Calculations on BaFeTeO₆ (space group P312) with r2SCAN+U (remark: the magnetic order is undecided) yield a total magnetic moment per atom of 0.44 μB/atom.
With r²SCAN, we obtain for Th₃PS₂ (space group Immm) a G-modulus of 46 GPa and a Young modulus of 122 GPa.
With HSE06, without spin-orbit coupling, we obtain for LiSi₃P₃ (space group Pbam) (light: 520, lifetime: 1, gap: HSE06, bands: semilocal) a calculated absorber band gap in the cell of 1.89 eV.
Calculations on Zn₂SiSe₄ (space group I-4) with HSE yield a calculated smallest direct gap of 2.77 eV.
With r²SCAN, we obtain for HfTaRe (space group P4/nmm) (remark: the magnetic order is undecided) a total magnetic moment per atom of 0.00 μB/atom.
With r2SCAN+U, we obtain for Ag5Cr2F12 (space group C2/m) a calculated density of 5.32 g cm⁻³ and a ΔE vs. competing phases of 51 meV per atom.
Calculations on WZ InP with r²SCAN yield a total magnetic moment per atom of 0.00 μB/atom.
Calculations on SbTeBr (space group P3m1) with G0W0 with spin-orbit coupling yield a calculated electronic band gap of 1.20 eV.
With r²SCAN, we obtain for Zn4Si2O7(OH)2·H2O (space group Imm2) a volume of 11.5 Å³ per atom. As measured, Zn4Si2O7(OH)2·H2O (Imm2) has a volume of 11.53 Å³/atom (diffraction).
Calculations on HoPt₅Si (space group P4/mmm) with r²SCAN yield a compression modulus of 208 GPa.
With PBEsol+DMFT at 600 K with a fixed double counting, paramagnetic, we obtain for Sc2Re2B2C (space group C2/m) a charge gap of the paramagnetic DMFT solution of 0.0 eV, a correlation-induced mass enhancement calculated with DMFT of 1.03, a DMFT Sommerfeld coefficient per mole of formula units of 4.1 mJ/(mol K²), a maximum root-mean-square z component of the instantaneous local moment in DMFT of 1.67 μB and a maximum persistent local magnetic moment along one axis in the paramagnetic state (DMFT) of 0.04 μB.
With r²SCAN, we obtain for Mn₂Pt₅Ga (space group Pbam) a compression modulus of 206 GPa.
With DD-RSH-CAM with spin-orbit coupling, we obtain for Cd₂ZnSe₂S (space group Cmc2₁) a calculated difference between the lowest direct and fundamental band gaps (E_dir − E_g) in DD-RSH-CAM of 0.00 eV.
Calculations on CdGa₄As₄S (space group R3m) with HSE06, with r2SCAN's spin-orbit correction yield a calculated absorber band gap in the cell of 1.37 eV.
Calculations on CuAlMo₂O₈ (space group C2/c) with r²SCAN yield a calculated electronic band gap of 0.60 eV.
With r²SCAN, we obtain for HfTaB2 (space group Amm2) a calculated density of 13.18 g cm⁻³, a ΔE vs. competing phases of 10 meV per atom, an E_coh per atom of 7.51 eV atom⁻¹ and a DOS at the Fermi level of 0.30 per eV per atom.
Calculations on PrMn₂Si₂C (space group P4/mmm) with r²SCAN yield a G-modulus of 93.7 GPa and a Young modulus of 223 GPa.
Calculations on IrSb (space group P63/mmc) with r²SCAN yield a heat of formation of -0.23 eV atom⁻¹.
Calculations on Ba₃Sr₂Cl₁₀ (space group R-3m) with HSE yield a calculated electronic band gap of 6.62 eV.
Calculations on Ba₂Sr(CO₃)₃ (space group P6₃mc) with diffusion Monte Carlo on cohesion (with LDA's fixed nodes, against r2SCAN) yield a DMC correction to E_coh of -0.10 eV atom⁻¹.
With G0W0 with the Bethe-Salpeter equation (from r2SCAN), we obtain for ZnGaAlO₄ (space group Imma) (remark: estimated for the indirect exciton, with the direct one at 5.77 eV) a calculated G0W0+BSE optical gap of 5.65 eV.
With r²SCAN, we obtain for Zr₂Ti₂C₃ (101) (space group C2/m) a surface energy σ of 1.99 J/m2.
With revTPSS, we obtain for Ti3Mn2Ag (space group P4/mmm) a calculated density of 7.04 g cm⁻³ and a DOS at the Fermi level of 0.63 per eV per atom.
Calculations on CaNi₃Zn₂ (space group P6/mmm) with r2SCAN+DMFT at 600 K with a fixed double counting, paramagnetic yield a charge gap of the paramagnetic DMFT solution of 0.0 eV, a correlation-induced mass enhancement calculated with DMFT of 1.27, a DMFT Sommerfeld coefficient per mole of formula units of 8.9 mJ/(mol K²), a maximum root-mean-square z component of the instantaneous local moment in DMFT of 0.90 μB and a maximum persistent local magnetic moment along one axis in the paramagnetic state (DMFT) of 0.05 μB.
With r2SCAN+rVV10, we obtain for Rb₂SiI₆ (space group Fm-3m) a total magnetic moment per atom of 0.00 μB/atom.
Calculations on Si₂Se (space group Cmcm) with HSE yield a calculated electronic band gap of 0.57 eV.
With r²SCAN, we obtain for TaVO₅ (space group Pnma) a total magnetic moment per atom of 0.00 μB/atom.
Calculations on Sr₂Ir₃O₈ (space group R-3m) with r²SCAN yield a volume of 14.1 Å³ per atom.
Calculations on K₂NaVOF₅ (space group I4mm) with r2SCAN+U yield a calculated smallest direct gap of 2.33 eV.
With the RPA on formation and cohesion (on r2SCAN's orbitals), we obtain for Pd5Au2Sn (space group I4/mmm) a RPA cohesive energy of 3.82 eV atom⁻¹.
With r²SCAN, we obtain for Nb4GaC2 (space group Cmcm) a calculated density of 7.91 g cm⁻³, a ΔE vs. competing phases of 26 meV per atom, an E_coh per atom of 6.85 eV atom⁻¹ and a DOS at the Fermi level of 0.42 per eV per atom.
Calculations on Ba₂SeO₅ (space group I4mm) with HSE yield a calculated smallest direct gap of 3.86 eV.